First-principles data

r2SCAN meta-GGA run on Hf₇Ba₉O₂₁ (P4/mmm, #123) finished: volume per atom = 16.1 Å^3/atom
r2SCAN meta-GGA run on NbTaBa₂C₂N₂ (Pmma, #51) finished: volume per atom = 17.5 Å^3/atom
r2SCAN meta-GGA run on ZnIrOsTa (P4₂/mmc, #131) finished: volume per atom = 14.8 Å^3/atom
r2SCAN meta-GGA run on Cr₄NbN (P4/nmm, #129) finished: volume per atom = 12.3 Å^3/atom
r2SCAN meta-GGA run on L10 CoNi (P4/mmm) finished: volume per atom = 10.6 Å^3/atom
r²SCAN+D4 run on orthorhombic Bi2Se3 (Pnma) finished: volume per atom = 28.8 Å^3/atom; vs lab value: volume 28.11 Å³/atom (diffraction)
r2SCAN meta-GGA run on Zn3BeAl8O16 (P-4m2) finished: volume per atom = 9.1 Å^3/atom
r2SCAN meta-GGA run on Ba3(PO4)2 (R-3m) finished: volume per atom = 14.7 Å^3/atom; vs lab value: volume 14.64 Å³/atom (diffraction)
r²SCAN+rVV10 run on SrRb₂B₃CN₂ (C2, #5) finished: volume per atom = 26.3 Å^3/atom
r²SCAN+rVV10 run on Re₂MoAs₇ (Cmce, #64) finished: volume per atom = 16.9 Å^3/atom
r²SCAN+rVV10 run on PtLa₂Se₂ (Pnma, #62) finished: volume per atom = 27.5 Å^3/atom
r2SCAN meta-GGA run on W₁₁Ti₉N₂₀ (Pm, #6) finished: volume per atom = 9.8 Å^3/atom
r²SCAN+U run on Mo₈Co₇CuSr₁₆O₄₈ (P1̄, #2) finished: volume per atom = 12.4 Å^3/atom
r2SCAN meta-GGA run on BiB₂AsO₆ (P1, #1) finished: volume per atom = 13.0 Å^3/atom
r2SCAN meta-GGA run on Zr₂MgN₃ (I4/mmm, #139) finished: volume per atom = 11.6 Å^3/atom
r2SCAN meta-GGA run on Fe₁₁YSi (Pmma, #51) finished: volume per atom = 13.3 Å^3/atom
r²SCAN+rVV10 run on Pd₂CsTe₃ (R3̄m, #166) finished: volume per atom = 32.2 Å^3/atom
r²SCAN+rVV10 run on W₃TeSe₅ (Cmc2₁, #36) finished: volume per atom = 21.6 Å^3/atom
r2SCAN meta-GGA run on V₅MnCoN₇ (P3m1, #156) finished: volume per atom = 8.5 Å^3/atom
r2SCAN meta-GGA run on Sc₇GeN₅ (P4mm, #99), non-spin-polarized finished: volume per atom = 13.5 Å^3/atom
r2SCAN meta-GGA run on RuHf₃₁O₆₄ (P4̄2m, #111) finished: volume per atom = 11.0 Å^3/atom
r2SCAN meta-GGA run on CuBiO₂ (P2₁/m, #11) finished: volume per atom = 16.1 Å^3/atom
r²SCAN+rVV10 run on Sn₁₀In₁₂Mg₂PTe₂₃ (Imm2, #44) finished: volume per atom = 29.8 Å^3/atom
r²SCAN+rVV10 run on Ca2SeS (P3m1) finished: volume per atom = 24.4 Å^3/atom